Calculated properties

| crystal | symmetry | system | functional | total magnetic moment per atom [Bohr magnetons per atom] | lab value |
|---|---|---|---|---|---|
| MnPt2Sb | I4/mmm | on the lattice of MnRh2Sb | DFT-HSE06 | 1.12 | - |
| CrAu<sub>3</sub> | Pm-3m | +2% (001) biaxial strain, out-of-plane dimension fixed | DFT (LDA) | 1.11 | - |
| Ba<sub>2</sub>CoOsO<sub>6</sub> | P4/mmm | P4/mmm configuration, 67% heteroatomic pairs | WC | 0.39 | - |
| UCuP<sub>2</sub> | I4/mmm | - | DFT-PBEsol | 0.40 | net moment 0.245 μB/atom (by magnetic measurements, on a single crystal) |